Simulation summary

As measured, Ba2YGaTe5 (Cmc21) has a = 4.441, b = 20.035, c = 14.053 Å (153 K, diffraction, on the paper's own axes). Within GGA-PBEsol, orthorhombic Ba₂YGaTe₅ in Cmc2₁ is found to have a cell parameter a of 4.445 angstrom, a cell length b of 20.028 angstrom and a c of 13.836 angstrom.
In the lab, Ti3O5(OH)2 (C2/m) shows a volume of 11.31 Å³/atom (300 K, diffraction). monoclinic hydrogen trititanate in C2/m was studied in HSE06, where its V/N equals 12 A^3/atom.
Experiment gives CaAlSiN3 (Cmc21) an optical gap of 5.3 eV (powder, absorption edge, approximate, diffuse reflection). monoclinic CASN in Cc was studied in rVV10, where its theoretical smallest direct gap equals 3.36 eV.
Experimentally, BaBr2 (Pnma) has a formation enthalpy of -757.2 kJ/mol (quoted from a thermochemical compilation). Within RPBE, orthorhombic BaBr2 in Pnma is found to have a formation energy from the elements of -2.2 eV/atom.
As measured, AlH3 (R-3c) has an optical gap of 3.72 eV (powder, UV-vis diffuse reflectance absorption edge). rhombohedral aluminum hydride in R-3c was studied in LAK, where its theoretical smallest direct gap equals 2.94 eV.
In the lab, ZnMn2O4 (I41/amd) shows a highest zone-centre phonon of 679 cm⁻¹ (tetragonal spinel, ceramic, 300 K, micro-Raman scattering). Within r2SCAN+D4, spinel zinc manganite (remark: without LO-TO splitting) is found to have a highest optical phonon frequency at Γ of 670 1/cm.
Experimentally, Zr5Si3 (P63/mcm) has a = 7.87, c = 5.547 Å (impurity-stabilised (C, N, B or O)). Within PBE0, Mn5Si3-type Zr5Si3 in P63/mcm is found to have a cell parameter a of 7.968 angstrom and a c of 5.548 angstrom.
LiCAF (LiCAF) was studied in PBE0, where its formation energy from the elements equals -3.8 eV/atom.
Measurements on CuI (F-43m) find a band gap of 2.95 eV (sphalerite, 298 K, direct). zinc blende copper(I) iodide was studied in revPBE+D3, where its theoretical electronic band gap equals 1.4 eV.
Experimentally, K2Hg3Sn2S8 (Aea2) has a volume of 27.20 Å³/atom (293 K, diffraction). Within revPBE, α-K₂Hg₃Sn₂S₈ is found to have a V/N of 33 A^3/atom.
Experiment gives MgSiP2 (I-42d) a band gap of 2.34 eV (chalcopyrite, UV-vis-NIR transmittance). Within r2SCANh, chalcopyrite magnesium silicon phosphide (on the r2SCAN structure) is found to have a theoretical electronic band gap of 2.1 eV.
Within GGA-PBE, γ'-Bi₂MoO₆ is found to have a formation energy from the elements of -1.6 eV/atom.
Within r²SCAN, Mn3Al2Si3O12 in Ia-3d is found to have a spin contribution to the Mn magnetic moment of 4.32 μB.
Experiment gives Zr2Ag (I4/mmm) a = 3.246, c = 12.004 Å (MoSi2 type). Within HSE06+D3, tetragonal Zr₂Ag in I4/mmm is found to have a cell parameter a of 3.203 angstrom and a c of 11.823 angstrom.
In experiments on TbFeO3 (Pnma), a = 5.33, b = 5.6, c = 7.65 Å (orthorhombic perovskite, single crystal, 300 K, Pbnm setting, x-ray diffraction, on the paper's own axes). Within RPBE, TbFeO3 in Pnma is found to have a cell parameter a of 5.710 angstrom, a cell length b of 7.756 angstrom and a c of 5.360 angstrom.
Experiment gives PbCO3 (Pnma) a formation enthalpy of -699.1 kJ/mol (orthorhombic, 298 K). Within optB88-vdW, cerussite (lead carbonate) is found to have a formation energy from the elements of -1.5 eV/atom.